Simulation summary

Crystal & Symmetry & Case & lab value & Functional & Remark & Result \\
\hline
Ga2B2N3As & Pmm2 & at 2 GPa & - & DFT (LDA) & - & harmonic mean of the directional hole effective masses 1.145 m0 \\
ScHfFe$_4$ & F$\bar{4}$3m & +1.5% biaxial strain in the (110) plane & - & DFT-PBEsol & - & average volume per atom 13.7 Å³/atom \\
SnGe & Cm & - & - & PET-OMat-S (machine-learned potential) & - & average volume per atom 24.0 Å³/atom \\
Na$_2$BiSbO$_6$ & R3 & +2% biaxial strain in the (0001) plane, other dimensions held & - & MACE-MPA-0 (machine-learned potential) & - & E$_{strained}$ − E$_{unstrained}$ 8.380 meV/atom; half-trace of the in-plane stress tensor (compression negative) 4.511 GPa \\
WMoO6 & Cmm2 & - & - & HSE06@PBE & - & calculated electronic band gap 2.76 eV \\
Cu2ScAlO4 & C2/m & +1% uniaxial strain along [010] & - & DFT (r2SCAN) & doubtful & harmonic mean of the directional hole effective masses 4.773 m0 \\
Pb5Zr3Ti2O15 & Cm & +2% uniaxial strain along [100] & - & DFT-PBEsol & - & a-axis lattice constant 17.58 angstrom; b lattice parameter 5.700 angstrom; cell parameter along the c axis 7.136 angstrom; crystal density 8.000 g/cm^3; average nearest-neighbor distance 2.051 angstrom; shortest Pb nearest-neighbour distance 2.409 angstrom \\
MgCo$_2$Sn$_2$S$_2$ & C2/m & - & - & DFT-PBE & - & ΔH$_f$ -0.24 eV atom⁻¹ \\
MoC & P63/mmc & at 10 GPa & MoC (phase not stated) at ambient pressure: band gap 0 eV (a metal, no gap) & RPBE & - & calculated electronic band gap 0.00 eV \\
B1 barium monotelluride & - & - & - & PBE0@PBE & - & calculated electronic band gap 2.97 eV \\
BaCaAu$_2$Si$_2$ & Pmm2 & - & - & DFT-PBEsol & - & density of states within about 0.2 eV of the Fermi energy 0.565 states/eV per atom \\
buetschliite (K$_2$CaC$_2$O$_6$) & - & - & a = 5.387, c = 18.16 Å (diffraction), density 2.61 g/cm³ (buetschliite) & DFT (r2SCAN) & - & a-axis lattice constant 5.396 angstrom; cell parameter along the c axis 17.97 angstrom; crystal density 2.620 g/cm^3; average nearest-neighbor distance 1.666 angstrom; shortest K nearest-neighbour distance 2.828 angstrom; longest K bond length in the first coordination shell 2.945 angstrom \\
CsRbF2 & P4/mmm & - & - & DFT-PBEsol & - & average volume per atom 21.3 Å³/atom \\
Co$_2$SSe & P3m1 & - & - & rev-vdW-DF2 & - & a-axis lattice constant 3.522 angstrom; cell parameter along the c axis 18.44 angstrom; crystal density 5.758 g/cm^3; average nearest-neighbor distance 2.177 angstrom \\
RuCo$_5$Cu & P$\bar{6}$m2 & - & - & SevenNet-l3i5 (machine-learned potential) & - & incompressibility 197 GPa \\
TiVO$_4$ & I$\bar{4}$m2 & - & - & DFT-PBE & - & magnetization M 0.17 μB per atom \\
sodium orthothioborate & C2/c & +1.5% shear strain between [001] and [010] & - & HSE06@PBE & - & calculated electronic band gap 3.67 eV \\
SrMg$_2$Bi$_2$ & P$\bar{3}$m1 & - & - & PBE+D3(BJ) & - & calculated electronic band gap 0.55 eV \\
MnCo$_3$PbSn$_3$ & R3 & - & - & DFT-PBEsol & - & ΔH$_f$ 0.18 eV atom⁻¹ \\
MnNiAs2 & P-3m1 & - & - & MACE-MPA-0 (machine-learned potential) & not the ground state; doubtful: it relaxed to a cell whose proportions differ from the given one's by over 8% & average volume per atom 15.5 Å³/atom \\
InGaSe2 & - & sheet & - & DFT-PBEsol & doubtful & electron affinity χ 4.39 eV \\
HfIn3N4 & Pm-3m & on the lattice of HfTi3N4 & - & DFT-PBEsol & - & density of states within about 0.2 eV of the Fermi energy 0.214 states/eV per atom \\
SrPbHfTiO6 & Pmmm & -3% biaxial strain in the (001) plane & - & DFT-PBEsol & - & longest Ti bond length in the first coordination shell 1.955 angstrom; strain along the (001) plane normal 2.269 % \\
V$_2$Mo$_2$S$_5$Se$_3$ & P3m1 & - & - & PBE+D3(BJ) & - & density of states within about 0.4 eV of the Fermi energy 0.282 states/eV per atom; spin polarisation near the Fermi level -11.84 %; largest single-site spin moment (m$_{max}$) 0.749 μB \\
SrCaMn$_2$O$_6$ & Fm$\bar{3}$m & on the lattice of SrCaTi2O6 & - & DFT-PBEsol & doubtful & density of states within about 0.2 eV of the Fermi energy 0.358 states/eV per atom; spin polarisation near the Fermi level 77.77 % \\
B2 IrAl & Pm-3m & at 2 GPa & - & optB88-vdW & doubtful & density of states within about 0.2 eV of the Fermi energy 0.267 states/eV per atom \\
Eu$_2$HgCd & Fm$\bar{3}$m & - & - & DFT (LDA) & doubtful & density of states within about 0.2 eV of the Fermi energy 0.665 states/eV per atom; spin polarisation near the Fermi level 2.96 % \\
InGaN$_2$ & P3m1 & - & In0.5Ga0.5N (alloy, wurtzite, P63mc): band gap 1.75 eV (film, 295 K, optical absorption) & GW (G0W0 from PBE) & - & calculated direct band gap 0.955 eV \\
indium monoarsenide & Pmmn & - & InAs (F-43m): shear modulus 28 GPa, Young's modulus 74 GPa, Poisson's ratio 0.28 (polycrystal), longitudinal speed of sound 4.2 km/s, transverse speed of sound 2.35 km/s & PET-OMat-S (machine-learned potential) & - & Hill shear modulus 36.86 GPa; isotropic Young's modulus in the Voigt–Reuss–Hill (VRH) scheme 91.56 GPa; total energy per atom referenced to the zinc-blende (B3) structure 250.6 meV/atom; isotropic Poisson ratio (VRH) 0.242; polycrystalline longitudinal sound velocity 4.013 km s⁻¹; transverse wave speed c$_T$ in a polycrystalline solid 2.341 km s⁻¹ \\
Cd3SeTe2 & P3m1 & - & - & DFT (r2SCAN) & - & a-axis lattice constant 4.537 angstrom; cell parameter along the c axis 22.28 angstrom; crystal density 5.614 g/cm^3; average nearest-neighbor distance 2.748 angstrom \\
wurtzite copper monoiodide & P6$_3$mc & +1.6% uniaxial strain along [0001], other dimensions held & unstrained CuI (γ, F-43m): band gap 3.1 eV (direct) & DFT-PBE & - & calculated electronic band gap 1.10 eV \\
ZnGe$_4$S$_5$ & I4/mmm & at 2 GPa & - & PET-OMat-S (machine-learned potential) & - & average volume per atom 19.0 Å³/atom \\